First-principles data

At the HSE12s level, MgMoF₆ in P3̄1c, no. 163 ((0001)-plane biaxial strain: +0.8%) shows a calculated bandgap of 2.78 eV.

At the LDA level, Sc₃In₃WO₁₂ in R3, no. 146 (remark: doubtful: it includes the strain energy of another functional's geometry) shows a ΔHf of -2.90 eV/atom.

According to PET-OMat-S (machine-learned potential), AuCu2GaS4 in I-42m has a bulk modulus K of 76 GPa.

At the r2SCAN+rVV10 level, NiWSb₂ in P6₃/mmc, no. 194 shows a ΔHf of 0.21 eV/atom.

At the PBEsol level, ScAu3O6 in P-1 (remark: without LO-TO splitting) shows an ω_max(Γ) of 718 cm⁻¹.

At the rVV10 level, TaWV₂S₈ in P3m1, no. 156 shows an elastic tensor component C13 of 11.58 GPa, an elastic tensor component C33 of 55.82 GPa, an elastic tensor component C44 of 9.01 GPa, a largest local spin magnetic moment μ_spin of 0.829 Bohr magnetons and a Poisson's ratio from the Hill-averaged bulk and shear moduli of 0.274.

According to MS0, CaAu2SiSe4 in I222 has an effective mass of electrons of 0.29 m_e.

According to LDA, C10H4F2O2S in Pnma has a calculated bandgap of 3.31 eV.

At the HSE06 level, Li₁₀SiP₂Se₁₂ in P4₂mc, no. 105 (uniaxial strain ε = +1% along [100]) shows a volume per atom of 22.5 Å³ per atom.

At the r2SCAN level, YPd5Al4 in P4/mmm (+0.75% uniaxial strain along [100]) (remark: doubtful: the k-mesh, or the interpolation on it, may be too coarse) shows an E_strained − E_unstrained of 0.324 meV atom⁻¹ and a uniaxial stress (tension positive) of 0.861 GPa.

At the r2SCAN-L level, BaCu2Se2 in Pnma shows a calculated smallest valence-to-conduction band gap at the same k-point of 0.843 eV. Experimentally, it has an optical gap of 1.8 eV (roughly, at room temperature, by optical transmission and diffuse reflectance, on a polycrystal).

According to r2SCAN, Cu4NiSi2S7 in C2 (at 1.5 GPa) has a unit-cell parameter a of 11.54 Å, a unit cell dimension b of 5.160 Å, a unit-cell edge length c of 8.125 Å, a mass density of 4.129 g cm⁻³, a mean nearest-neighbour distance of 2.174 Å and a shortest Ni–neighbor distance in the first coordination shell of 2.257 Å. Experiment gives Cu4NiSi2S7 (C2) a = 11.551 Å (on the paper's own axes).

According to rev-vdW-DF2, BiInS₃ in Cmc2₁, no. 36 has an effective mass of electrons of 0.60 m_e.

According to MACE-MPA-0 (machine-learned potential), SrPb₂Sb₂ in R3̄m, no. 166 has a ΔHf of -0.41 eV/atom.

At the r2SCAN+D3(BJ) level, ScInSe₃ in R3m, no. 160 shows a volume per atom of 26.4 Å³ per atom.

According to LDA (VWN), γ-TiAl (sheared by +3% between the [110] and [001] axes) has a density of electronic states g(E) within roughly 0.2 eV on either side of the Fermi level of 0.940 states/eV per atom and a mean magnitude of the group velocity on the Fermi surface of 3.580 10⁵ m/s.